{"compound": "zinc-blende ZnSe", "space_group": "F-43m", "system": "-2.25% biaxial strain in the (110) plane", "method": "PBE", "V/N [Å^3/atom]": 22.9, "measured": "unstrained ZnSe (F-43m): volume 22.76 Å³/atom (diffraction)"}
{"compound": "SbAlSe2Te", "space_group": "R3m, #160", "method": "PBE+D3(BJ)", "theoretical density [g/cm3]": 5.691, "nearest-neighbor distance averaged over all atoms [angstrom]": 2.732, "lattice constant a [angstrom]": 3.948, "c [angstrom]": 28.16, "mean Al-site bond distance (CN = 6) [angstrom]": 2.718}
{"compound": "ordered In0.5Al0.5As0.5P0.5", "space_group": "Pmm2, #25", "system": "under uniaxial strain of +2% in the [100] direction, other dimensions fixed", "method": "PBEsol", "strain energy per atom [meV per atom]": 3.684, "uniaxial normal stress (compression negative) [GPa]": 2.371}
{"compound": "MgGeO3 ilmenite", "system": "cell parameters taken from MgCoO3", "method": "HSE06", "calculated bandgap [eV]": 5.92, "measured": "unstrained MgGeO3 (Pbca): optical gap 5.68 eV (polycrystal, 295 K, diffuse reflectance)"}
{"compound": "LuYO3", "space_group": "P3m1, #156", "system": "-1% equibiaxial strain in (0001)", "method": "PBEsol", "calculated bandgap [eV]": 4.38}
{"compound": "CdHg5S6", "space_group": "Pm, #6", "method": "PBE0", "calculated bandgap [eV]": 1.21}
{"compound": "InSbSTe2", "space_group": "R3m, #160", "method": "optB88-vdW", "remark": "without LO-TO splitting", "ω_max(Γ) [cm-1]": 185}
{"compound": "WCr3O12", "space_group": "Pm, #6", "method": "r²SCAN+rVV10", "harmonic average of the effective mass of holes over crystal directions [m₀]": 2.372}